{"compound": "(110) Ir1 Sc1 Y1 Zn1 surface", "space_group": "F-43m, no. 216", "system": "4.7 Å thick", "method": "optB88-vdW", "remark": "doubtful: it includes the strain energy of another functional's geometry", "surface energy [J/m2]": 1.36}
{"compound": "Fe4 Ni5 Pt4", "space_group": "P-1, no. 2", "method": "HSE", "density of states within about 0.4 eV of the Fermi level [states/eV per atom]": 0.289, "spin polarisation near the Fermi level [%]": -25.35, "largest spin moment on one atom [μB]": 3.547}
{"compound": "(11-20) Cd1 S1 surface", "space_group": "R3m, no. 160", "system": "8.2 Å thick", "method": "N12-SX", "ionization energy [eV]": 6.56, "lab value": "Cd1 S1 (phase not stated): ionisation energy 7.26 eV (photothreshold)"}
{"compound": "(10-10) As2 Cr3 Fe3 Ge1 surface", "space_group": "P-62m, no. 189", "system": "5.1 Å thick", "method": "GGA-PBEsol", "remark": "doubtful", "net moment [μB/atom]": 1.37}
{"compound": "V3WAl2C2", "space_group": "P3m1", "method": "GGA-PBEsol", "elastic constant C33 [GPa]": 337.4, "elastic constant C44 [GPa]": 158.4, "Poisson's ratio (Hill average)": 0.209, "longitudinal speed of sound in a polycrystal [km/s]": 7.280, "transverse speed of sound in a polycrystal [km/s]": 4.417, "elastic Debye temperature [K]": 633.7}
{"compound": "Fe9 Se8", "space_group": "Fm-3m, no. 225", "method": "SOGGA", "remark": "doubtful", "density of states within about 0.4 eV of the Fermi level [states/eV per atom]": 0.885, "spin polarisation near the Fermi level [%]": -50.46, "largest spin moment on one atom [μB]": 1.894}
{"compound": "(010) P2 Ru3 Ti1 surface", "space_group": "Pmc21, no. 26", "system": "6.8 Å thick", "method": "r²SCAN", "remark": "doubtful: the average over energy may be far from the value at the Fermi level itself, and can even change the other way", "density of states within about 0.2 eV of the Fermi level [states/eV per atom]": 0.550}
{"compound": "(11-20) Cl6 Li1 Pb1 Rb1 surface", "space_group": "P312, no. 149", "system": "9.9 Å thick", "method": "GGA-PBEsol", "surface energy [J/m2]": 0.20}
{"compound": "Cu3Ge", "space_group": "Pm-3m", "system": "(311) surface, 5.5 Å film", "method": "r²SCAN", "surface energy [J/m2]": 1.30}
{"compound": "ordered Hf0.5Ti0.5N", "space_group": "I41/amd, no. 141", "method": "r2SCAN+rVV10", "density of states within about 0.2 eV of the Fermi level [states/eV per atom]": 0.373}
{"compound": "Ru1 Sb2 Sr1", "space_group": "P4/nmm, no. 129", "method": "OFR2", "calculated band gap [eV]": 0.00}
{"compound": "Ge3 La1 Ru1", "space_group": "I4mm, no. 107", "system": "neutral vacancy on the Ge sublattice (5-fold site), 25-atom simulation cell, with respect to the elemental phases", "method": "r²SCAN", "defect formation energy [eV]": 2.14}
{"compound": "Ga1 Nb6 Ti1", "space_group": "Amm2, no. 38", "system": "substitutional Hf on the Ti site, substitution level 1/4", "method": "r²SCAN", "density of states within about 0.4 eV of the Fermi level [states/eV per atom]": 0.992}
{"compound": "BaAu2Sn", "space_group": "P63/mmc", "system": "Pb substituting for Sn, 1 in 8", "method": "GGA-PBEsol", "substitution energy [eV]": 0.52}
{"compound": "Al7 Ca1 Ni5", "space_group": "Imm2, no. 44", "system": "neutral Al-on-Ni antisite (next to 6 Al and 4 Ni), 26 atoms/cell", "method": "DFT-LDA", "density of states within about 0.4 eV of the Fermi level [states/eV per atom]": 0.409}
{"compound": "Ag1 Ca1 Sb1", "space_group": "Pnma, no. 62", "method": "GGA-PBEsol", "lattice constant a [Å]": 7.582, "lattice constant b [Å]": 4.553, "lattice constant c [Å]": 8.331, "density [g/cm³]": 6.229, "mean distance to the nearest neighbour [Å]": 2.930, "shortest distance between two atoms [Å]": 2.820, "lab value": "a = 7.71, b = 4.598, c = 8.38 Å (powder XRD, on the paper's own axes)"}
{"compound": "B-Ta2O5", "space_group": "C2/c, no. 15", "system": "substitutional Sb on the Ta site, substitution level 1/8", "method": "GGA-PBEsol", "substitution energy [eV]": 5.38}
{"compound": "(001) Co2 Mn3 surface", "space_group": "C2/c, no. 15", "system": "8.7 Å thick", "method": "GGA-PBEsol", "remark": "doubtful", "work function [eV]": 4.47}
{"compound": "Fe1 Ni1 Zr4", "space_group": "I422, no. 97", "system": "substitutional Cu on the Ni site, substitution level 1/4", "method": "r²SCAN", "substitution energy [eV]": 0.71}
{"compound": "Co1 Ni2 Pt9", "space_group": "P4/mmm, no. 123", "system": "substitutional Pd on the Ni site, substitution level 1/8", "method": "r²SCAN", "lattice constant a [Å]": 3.865, "lattice constant c [Å]": 11.60, "mean distance from the doped site to its 12 nearest neighbours [Å]": 2.771, "change in volume per atom [%]": 0.556}
{"compound": "B1 C4 Cu1 N4", "space_group": "P-43m, no. 215", "system": "substitutional Zn on the C site, substitution level 1/16", "method": "r²SCAN", "net spin moment of the cell [μB]": 2, "largest spin moment on one atom [μB]": 1.093}
{"compound": "Pt2Ag", "space_group": "P21/m", "method": "GGA-PBEsol", "volume [Å³/atom]": 15.4}
{"compound": "TiCr2", "space_group": "Fd-3m", "method": "PBEsol+DMFT", "largest lasting moment of a d shell in the paramagnet [μB]": 0.098, "largest instantaneous moment of a d shell [μB]": 1.993}
{"compound": "Hf2NbMn8Al", "space_group": "P3m1", "method": "GGA-PBEsol", "lattice constant a [Å]": 4.757, "lattice constant c [Å]": 7.873}
{"compound": "ordered Mg0.8Cd0.2Te", "space_group": "Cm, no. 8", "system": "neutral vacancy on the Mg sublattice (site 4 of 4), 30 atoms/cell", "method": "r²SCAN", "mean outward shift of the defect site's first shell of neighbours [Å]": -0.166, "largest shift of a host atom [Å]": 0.262}
{"compound": "In1 K1 P1", "space_group": "C2/m, no. 12", "system": "neutral vacancy on the In sublattice, 36-atom simulation cell, with respect to the elemental phases", "method": "r²SCAN", "defect formation energy [eV]": 2.74}
{"compound": "Hf2Ir5Pt", "space_group": "Pbam", "system": "neutral Ir vacancy (site 3 of 3), 32-atom cell, from the pure elements", "method": "HSE", "remark": "doubtful: it includes the strain energy of another functional's geometry", "defect formation energy [eV]": 3.61}
{"compound": "Al3 Pt1 Rh1 Ru1", "space_group": "Amm2, no. 38", "system": "neutral Rh-on-Pt antisite, 24 atoms/cell", "method": "HISS", "density of states within about 0.4 eV of the Fermi level [states/eV per atom]": 0.151}
{"compound": "Co1 Pd1 Sc1 Zn1", "space_group": "F-43m, no. 216", "system": "substitutional Pt on the Pd site, substitution level 1/8", "method": "r²SCAN", "density of states within about 0.4 eV of the Fermi level [states/eV per atom]": 0.462}
{"compound": "CrTe2I", "space_group": "C2/m", "system": "neutral Cr vacancy, 24-atom cell, from the pure elements", "method": "r2SCAN+D3(BJ)", "remark": "doubtful", "defect formation energy [eV]": 2.56}
{"compound": "chalcopyrite CuGaS2", "space_group": "I-42d, no. 122", "system": "substitutional Sb on the S site, substitution level 1/16", "method": "SevenNet-0 (machine-learned potential)", "substitution energy [eV]": 1.86}
{"compound": "(110) Cu1 In1 Sn2 surface", "space_group": "P4/mmm, no. 123", "system": "9.1 Å thick", "method": "HSE", "remark": "doubtful: it includes the strain energy of another functional's geometry", "surface energy [J/m2]": 0.35}